FeRu2 in No. 139 by r2SCAN => heat of formation 0.12 eV atom⁻¹
KCdInCl6 in No. 149 by r2SCAN => stiffness matrix element C33 16.16 GPa, stiffness matrix element C44 8.32 GPa, Poisson's ratio (Voigt–Reuss–Hill average) 0.320, v_L (polycrystal) 3.091 km s⁻¹, transverse sound velocity v_t of the polycrystalline aggregate 1.591 km s⁻¹, Debye characteristic temperature from elastic data 171.7 K
Sr2AgO2I in R-3m, on the lattice of Sr2AgO2Br by r2SCAN => average nearest-neighbor distance 2.357 Å, mean bond length between the I site and its 6 nearest neighbours 3.344 Å
Yb2O2S in P-3m1, at 6 GPa by PBEsol => average volume per atom 14.5 Å³ per atom
ZrV2CrC4 in R3m by r2SCAN => net magnetic moment μ 0.26 μB per atom
AgBi2F8 in C2/m by PBEsol => average volume per atom 13.5 Å³ per atom
CClN in No. 107, at 6 GPa by r2SCAN+D3(BJ) => calculated E_g 4.47 eV
RuGa2 in No. 70, -0.5% biaxial strain in the (001) plane by r2SCAN => average volume per atom 13.9 Å³ per atom
Pt3Pb3STe5 in No. 8 by PET-OMat-S (machine-learned potential) (remark: without LO-TO splitting) => top zone-centre optical mode 234 cm⁻¹
CuInSn in No. 216 by HSE06 => calculated E_g 0.00 eV
B4NPSb2 in No. 160 by PET-MAD-S 1.6 (machine-learned potential) (remark: without LO-TO splitting) => top zone-centre optical mode 958 cm⁻¹
HfCuSi in No. 194 by HSE06 => average volume per atom 15.4 Å³ per atom
LaYSc2O6 in No. 123 by r2SCAN => hole effective mass m_h* harmonically averaged over directions 0.727 m0
ZnIn2Se4 in R3m by rev-vdW-DF2 => average volume per atom 26.7 Å³ per atom; vs experiment: ZnIn2Se4 (I-4): volume = 26.60 Å³/atom (diffraction)
Ca6AlSnO2 in No. 225 by r2SCAN => average volume per atom 22.5 Å³ per atom
Mn5Fe2Co7 in No. 123 by r2SCAN => heat of formation -0.19 eV atom⁻¹
TaNb3C4 in Pm-3m by TPSS => density of states N(E) averaged over approximately E_F ± 0.2 eV 0.353 states/eV per atom
BaFeRhO6 in No. 149, at 1.5 GPa by PBEsol (remark: doubtful) => density of states N(E) averaged over approximately E_F ± 0.2 eV 0.246 states/eV per atom, degree of spin polarisation around E_F 44.70 %, polycrystalline shear modulus in the Voigt-Reuss-Hill approximation 38.60 GPa, Hill Young's modulus E_H 103.3 GPa, stiffness matrix element C11 214.7 GPa, stiffness matrix element C12 124.1 GPa
YScO3 in Pnma, +1.5% uniaxial strain along [100], other dimensions held by DD-PBE0 => calculated E_g 6.53 eV; vs experiment: YScO3 (amorphous): band gap = 6.0 eV (film)
LaSb in No. 123 by PBEsol => energy difference ΔE with respect to the Pm-3m phase -61.12 meV per atom
KNbO3 in No. 221, +1% uniaxial strain along [001] by HISS => calculated E_g 3.50 eV
Y7Ni2TeSe in No. 44, -1% uniaxial strain along [001] by MACE-MPA-0 (machine-learned potential) => average volume per atom 25.5 Å³ per atom
TaNi3Ge2 in No. 194 by LDA => density of states N(E) averaged over approximately E_F ± 0.4 eV 0.584 states/eV per atom
Cr3Rh13 in No. 38, at 16 GPa by r2SCAN (remark: doubtful) => average volume per atom 12.9 Å³ per atom
HfZrSe2Te2 in No. 164, +1% biaxial strain in the (0001) plane by N12 => density of states N(E) averaged over approximately E_F ± 0.4 eV 0.245 states/eV per atom
Ni2AuIn4 in No. 166 by r2SCAN => Debye characteristic temperature from elastic data 222.3 K
MoIr3 in I4/mmm by PBEsol => average volume per atom 14.3 Å³ per atom; vs experiment: MoIr3 (P63/mmc): volume = 14.29 Å³/atom (diffraction)
Ti2Pt3Ni3 in No. 47, -1% uniaxial strain along [010] by PET-OMat-S (machine-learned potential) => average volume per atom 13.5 Å³ per atom
RbSrCl3 in No. 148 by PBEsol => effective mass of electrons 0.44 m0
FeSi in No. 14, +1.6% uniaxial strain along [100] by vdW-DF2 (remark: doubtful: the cell may not be fully relaxed) => average volume per atom 11.9 Å³ per atom
La4AgZn2Al in No. 5 by HSE06 (remark: doubtful: it includes the strain energy of another functional's geometry) => heat of formation -0.33 eV atom⁻¹
Pb3Cd2Se5 in R-3m by LDA => calculated E_g 0.36 eV